{"formula": "triclinic C₈H₉NOS", "sg": "P1̄", "case": "P = 4.5 GPa", "xc": "HSE06+D3", "average volume per atom [Å³/atom]": 8, "measured": "C8H9NOS (P-1) at ambient pressure: volume = 10.35 Å³/atom (223 K, diffraction)"}
{"formula": "Y3InN", "sg": "Pm-3m", "xc": "SevenNet-l3i5 (machine-learned potential)", "wavenumber of the lowest-lying optical phonon at the Brillouin zone centre (negative if imaginary) [cm⁻¹]": 90.93}
{"formula": "tetragonal ZrGeO₄", "sg": "I4₁/a", "case": "-0.5% (001) biaxial strain", "xc": "rigid-ion Morse (force field)", "strain energy [meV atom⁻¹]": 1.007, "direction-averaged in-plane stress σ_ip (positive for tension) [GPa]": -3.094}
{"formula": "PbSe", "sg": "R3m", "xc": "B3LYP", "computed lowest direct bandgap [eV]": 2.568, "measured": "PbSe (rocksalt, Fm-3m): smallest direct gap = 0.29 eV (300 K, direct)"}
{"formula": "triclinic C₁₈H₁₄O₂S₂", "sg": "P1̄", "case": "P = 1 GPa", "xc": "HISS", "computed band gap [eV]": 1.4}
{"formula": "B2 PdIn", "xc": "MS2", "computed band gap [eV]": 0.0, "measured": "band gap = 0 eV (B2, a metal, no gap)"}
{"formula": "monoclinic Ru₂CuAl₆", "sg": "C2/c", "case": "uniaxial strain ε = -1.5% along [010]", "xc": "HSE06", "remark": "doubtful: the cells may differ in a second way, such as a distortion that only some of them made, so their differences needn't come from the stated change", "N(E) within ~0.4 eV of E_F [states/eV per atom]": 0.352, "strain energy [meV atom⁻¹]": -2.071, "uniaxial stress σ (positive in tension) [GPa]": 2.150}
{"formula": "HfCo3Si4", "sg": "Pm", "xc": "PET-OMat-S (machine-learned potential)", "remark": "doubtful: it relaxed to a cell whose proportions differ from the given one's by over 8%", "bulk modulus B_0 [GPa]": 159}
{"formula": "monoclinic Sn₃Si₂GeN₈", "sg": "Cm", "xc": "LDA", "computed band gap [eV]": 1.4}
{"formula": "double perovskite Ca₂LaTaO₆", "xc": "HSE06", "computed band gap [eV]": 5.4}
{"formula": "rhombohedral V₃Cr₂C₂N₃", "sg": "R3m", "xc": "r²SCAN", "remark": "doubtful: it includes the strain energy of another functional's geometry", "E_form [eV atom⁻¹]": -0.7}
{"formula": "SnMg2F6", "sg": "P-62m", "case": "-0.5% uniaxial strain along [0001]", "xc": "PBEsol", "strain energy [meV atom⁻¹]": 0.169, "uniaxial stress σ (positive in tension) [GPa]": -0.412}
{"formula": "tetragonal Cu₃SbTe₄", "sg": "I4̄2m", "case": "+3% (001) biaxial strain, out-of-plane dimension fixed", "xc": "PBEsol", "computed band gap [eV]": 0.0}
{"formula": "rhombohedral La₂PbHfO₆", "sg": "R3", "xc": "r2SCANh", "computed band gap [eV]": 4.1}
{"formula": "tetragonal ScHfGa", "sg": "P4/nmm", "case": "lattice parameters set to ScHfSn values", "xc": "r²SCAN", "mean NN distance [Å]": 2.981, "average of the 9 shortest interatomic distances from the Ga site [Å]": 3.013}
{"formula": "AlVO4", "sg": "Cmcm", "xc": "r²SCAN", "computed lowest direct bandgap [eV]": 3.478}
{"formula": "tetragonal HBr", "sg": "I4mm", "xc": "PET-OMAD-S+D3(BJ) (machine-learned potential)", "relative energy E_rel (reference: Cmc21 structure) [meV atom⁻¹]": 69.45}
{"formula": "ZrNi2Zn3", "sg": "P6/mmm", "xc": "vdW-DF2", "E_form [eV atom⁻¹]": -0.3}
{"formula": "triclinic MgAg₂GeSe₄", "sg": "P1", "xc": "r²SCAN", "average volume per atom [Å³/atom]": 26}
{"formula": "C10H10Cl2ZnN6O2", "sg": "P-1", "xc": "r2SCAN+D3(BJ)-ATM", "computed lowest direct bandgap [eV]": 2.738}
{"formula": "tetragonal GdAgOTe", "sg": "P4/nmm", "xc": "PBEsol+U+SOC", "m_e* [m0]": 0.18}
{"formula": "monoclinic La₃Cu₂Cd₄", "sg": "C2/m", "case": "lattice parameters set to La₃Cu₂Zn₄ values", "xc": "HSE06", "N(E) within ~0.2 eV of E_F [states/eV per atom]": 0.669}
{"formula": "monoclinic Sc₂CuC₂", "sg": "C2/m", "xc": "r²SCAN", "shortest Sc–neighbor distance in the first coordination shell [Å]": 2.182, "maximum distance from Sc to its first-shell neighbors [Å]": 2.483}
{"formula": "trigonal Ti₂NbS₃Te₃", "sg": "P3m1", "xc": "rev-vdW-DF2", "E_form [eV atom⁻¹]": -1.0}